First-principles data

Q: What does r2SCAN meta-GGA give for trigonal K₁.₅Na₀.₅SeO₄ (uniaxial strain ε = -1.5% along [11̄00])?
A: The E_strained − E_unstrained is 0.633 meV/atom and the uniaxial stress (tension positive) is -0.866 GPa.

Task: estimate the DFT (PBE) result for La₃TiAl₂O₉ (P4/mmm) (uniaxial strain ε = -2% along [110]).
Answer: net magnetic moment μ 0.0 μB per atom

Q: What does DFT (PBEsol) give for W₂Mo (P3̄m1) (under biaxial strain of +3% in the (0001) plane, other dimensions fixed)?
A: The theoretical energy gap is 0.0 eV.

Q: What does r2SCAN meta-GGA give for Sr₄Fe₉O₁₇ (C2)?
A: The net magnetic moment μ is 0.2 μB per atom.

Q: What does DFT (PBEsol) give for K₂S₂O₄ClF (Pm) (-3% strain along [100], no Poisson relaxation)?
A: The mean nearest-neighbour (NN) spacing is 1.884 angstrom, the shortest Cl–X distance (X in the first shell) is 2.503 angstrom and the distance from chlorine to the furthest atom in its first coordination sphere is 2.529 angstrom.

Task: estimate the DFT-LDA result for TaW₃S₈ (Pmm2) (biaxial ε∥ = +1%, (010) plane).
Answer: DOS within ~0.4 eV of EF 0.211 states/eV per atom

Task: estimate the GLLB-SC result for ordered Ga₀.₅Sc₀.₅N (P3m1).
Answer: theoretical energy gap 2.5 eV

Task: estimate the r2SCAN meta-GGA result for ZrWC (P3m1) (under biaxial strain of -2.25% in the (112̄0) plane, other dimensions fixed).
Answer: mean nearest-neighbour (NN) spacing 2.157 angstrom, shortest W–X distance (X in the first shell) 2.116 angstrom and distance from tungsten to the furthest atom in its first coordination sphere 2.136 angstrom

Task: estimate the DFT (PBEsol) result for ordered K₀.₅Li₀.₅Ta₀.₅Nb₀.₅O₃ (R3) (remark: doubtful).
Answer: hole effective mass (harmonic mean over directions) 4.553 m_0

Q: What does DFT-LDA give for ordered LiAgSe₀.₅Te₀.₅ (P4mm) (remark: doubtful: the gap is so narrow that the bands may be inverted)?
A: The electron band mass is 0.06 m_0.

Q: What does PBE0@PBE give for an atomically thin sheet of MoTe₂ (uniaxial Δa/a0 = +4.8% at fixed transverse dimensions, with a the shortest lattice vector)?
A: The E_vac − E_CBM is 3.3 eV.

Task: estimate the DFT (PBE) result for ordered Hf₀.₅Zr₀.₅O₂ (P2₁/m) (sheared by +4.5% between the [100] and [010] axes).
Answer: mean nearest-neighbour (NN) spacing 2.061 angstrom, shortest O–X distance (X in the first shell) 2.047 angstrom and distance from oxygen to the furthest atom in its first coordination sphere 2.086 angstrom

Task: estimate the r2SCAN meta-GGA result for cubic KCdF₃.
Answer: Poisson's ratio (Voigt–Reuss–Hill average) 0.339, longitudinal sound speed in the polycrystalline material 4.920 km s⁻¹, speed of sound (shear waves, polycrystal) 2.429 km s⁻¹ and Debye characteristic temperature from elastic data 315.7 K

Q: What does DFT-LDA give for MnCuHg₂ (P4/mmm)?
A: The cell volume per atom is 15 Å³/atom.

Q: What does CHGNet 0.3.0 (machine-learned potential) give for Na₂CoFeF₆ (C2/m)?
A: The bulk modulus is 41 GPa.

Q: What does DFT (PBE) give for Sc₄InAl₂N₇ (R3m)?
A: The unit cell dimension a is 3.144 angstrom, the cell parameter along the c axis is 53.37 angstrom, the ρ_calc is 4.869 g/cm^3, the mean nearest-neighbour (NN) spacing is 2.195 angstrom, the shortest N–X distance (X in the first shell) is 2.139 angstrom and the distance from nitrogen to the furthest atom in its first coordination sphere is 2.301 angstrom.

Task: estimate the PBE+D3 result for BaTl₂ (P6/mmm).
Answer: cell volume per atom 35 Å³/atom

Task: estimate the DFT (PBEsol) result for ordered Ge₀.₅Si₀.₅O₂ (P4̄2₁m) (biaxial ε∥ = +2.4%, (100) plane).
Answer: cell parameter along the c axis 5.731 angstrom, ρ_calc 5.119 g/cm^3, mean nearest-neighbour (NN) spacing 1.823 angstrom, shortest Si–X distance (X in the first shell) 1.806 angstrom, distance from silicon to the furthest atom in its first coordination sphere 1.848 angstrom and perpendicular strain ε⊥ along the (100) normal -2.365 %

Task: estimate the PBE+D3(BJ) result for ordered BiSbSe₁.₅Te₁.₅ (R3m) (uniaxial strain ε = +1% along [11̄00]) (remark: doubtful: the gap is so narrow that the bands may be inverted).
Answer: electron band mass 0.12 m_0

Task: estimate the DFT (PBE) result for 4H-ZnS (P6₃mc) (under biaxial strain of +1.5% in the (0001) plane, other dimensions fixed).
Answer: electron band mass 0.17 m_0
In experiments on unstrained ZnS (F-43m), the electron mass is 0.2 m_e (infrared cyclotron resonance in pulsed fields).

Task: estimate the revTPSS result for GaAlNAs (Pmm2) (remark: doubtful).
Answer: DOS within ~0.2 eV of EF 0.124 states/eV per atom

Q: What does Tersoff (force field) give for ordered Ge₀.₂Si₀.₈ (R3m) (uniaxial strain ε = +2% along [0001])?
A: The E_strained − E_unstrained is 4.172 meV/atom and the uniaxial stress (tension positive) is 3.254 GPa.

Q: What does MACE-MPA-0 (machine-learned potential) give for AuIn₄ (Ccce) (under biaxial strain of +1.5% in the (001) plane, other dimensions fixed)?
A: The E_strained − E_unstrained is 3.074 meV/atom and the average in-plane stress (σxx + σyy)/2 (tensile > 0) is 1.223 GPa.

Q: What does rSCAN give for SnO (Pmn2₁) (uniaxial strain ε = -1% along [001])?
A: The hole effective mass (harmonic mean over directions) is 0.866 m_0.